AsLa$_{2}$O$_{2}$ (space group I4/mmm)
functional: HSE
calculated VBM–CBM gap: 0.00 eV

Br$_{4}$GaHgSnTl (space group Cm)
functional: GGA-PBEsol
bulk modulus K: 19 GPa

BiCl$_{6}$Li$_{2}$Na (space group R3)
functional: HSE
mean atomic volume: 24.1 A^3/atom

MgSSe$_{2}$Zn$_{2}$ (space group I$\bar{4}$m2)
functional: PET-OMAD-S (machine-learned potential)
C$_{44}$: 27.42 GPa
polycrystalline Poisson's ratio ν (Hill average): 0.334
longitudinal sound velocity v$_{l}$ (polycrystalline): 4.588 km s⁻¹
shear sound speed (polycrystalline): 2.292 km s⁻¹
elastic Debye temperature θ$_{D}$: 271.5 K

1T-PtTe$_{2}$
functional: rVV10
calculated VBM–CBM gap: 0.00 eV
measured: PtTe2 (layered 1T, P-3m1): band gap 0.5 eV (monolayer, scanning tunneling spectroscopy)

CsRb2InBr2Cl2 (space group P2/m)
functional: r²SCAN
electron effective mass: 0.75 mₑ

AgBiPb (space group C2/m)
functional: r²SCAN
mean atomic volume: 28.7 A^3/atom

HgLi$_{4}$N$_{2}$ (space group R$\bar{3}$m)
functional: SevenNet-0 (machine-learned potential)
remark: without LO-TO splitting
ω$_{max}$(Γ): 636 1/cm

GeSeSnTe (space group Cm)
functional: vdW-DF-cx
hole conductivity effective mass (directional harmonic mean): 0.171 mₑ

CGe$_{3}$O$_{8}$ (space group C2)
functional: HSE
calculated direct gap E$_{g}$,dir: 5.901 eV

Sc$_{2}$Te (space group I4/mmm), (001) in-plane biaxial strain of -1.5%
functional: HSE
remark: without LO-TO splitting
ω$_{max}$(Γ): 315 1/cm

AgAl$_{2}$LiTe$_{4}$ (space group I$\bar{4}$2m)
functional: r2SCAN+rVV10
formation energy: -0.59 eV/atom